Computed values

| Formula | Symmetry | System | Theory | Remark | Result | measured |
|---|---|---|---|---|---|---|
| tetragonal Ga3V5 | I-4m2 | - | DFT (PBEsol) | - | volume 13.4 Å³/atom | - |
| ScBi2InO6 | R3 | - | MACE-MPA-0+D3(BJ) (machine-learned potential) | - | formation energy -2.11 eV/atom | - |
| tetragonal Co3MoTi4 | P4/mmm | Sc_{Ti} defect (next to 4 Co, 4 Mo and 6 Ti), 1 out of 16 | DFT (PBEsol) | - | substitution energy 0.65 eV | - |
| tetragonal Zn2La4O | I4/mmm | - | r2SCAN meta-GGA | - | formation energy -1.04 eV/atom | - |
| tetragonal AgYS2 | P-421m | - | r2SCAN+SOC | - | electron effective mass 0.48 m_e | - |
| trigonal FeNaCs2H6(11-20) slab | P-3m1 | slab thickness = 12.3 Å | optPBE-vdW | - | ionization potential 2.51 eV | - |
| delafossite AgInO2 | R-3m | - | r2SCAN meta-GGA | - | calculated band gap 0.70 eV | band gap 2.05 eV (3-layer polytype, powder, diffuse reflectance) |
| Pb2SSe | - | two-dimensional crystal | DFT (PBEsol) | doubtful | ionization potential 4.32 eV | - |
| monoclinic ZrMg2O4 | C2/m | neutral V_{Zr} defect, 42-site supercell | optB88-vdW | - | net spin moment of the cell 3.999 μB; largest spin moment on one atom 0.618 μB | - |
| hexagonal In3Pt2Ca3(10-10) slab | P-62m | slab thickness = 12.7 Å | vdW-DF-cx | doubtful: it includes the strain energy of another functional's geometry | surface energy 1.07 J/m2 | - |
| orthorhombic AlB2PAs2(100) slab | Imm2 | slab thickness = 8.8 Å | DFT (PBEsol) | - | ionization potential 5.42 eV | - |
| Li2TeCl6 | P-31m | sheet, 2 layers | vdW-DF3-opt1 | - | ionization potential 7.41 eV | - |
| monoclinic Pd2Pt5Fe5 | C2/m | - | EAM (force field) | - | volume 13.1 Å³/atom | - |
| Hf4Nb2C3N3 | P2/m | neutral Hf vacancy (site 2 of 2), 24-atom cell, from the pure elements | MACE-MPA-0 (machine-learned potential) | - | formation energy 4.77 eV | - |
| monoclinic SnGeSeTe(010) slab | Cc | slab thickness = 4.2 Å | DFT (PBEsol) | - | mean distance to the nearest neighbour 2.665 Å; distance between the film's outermost nuclei 2.040 Å; shortest distance between two atoms 2.553 Å | - |
| YMn2GeSi | I4mm | (100) surface, 3.9 Å film | PBEsol+DMFT | - | largest lasting moment of a d shell in the paramagnet 3.060 μB; largest instantaneous moment of a d shell 3.317 μB | - |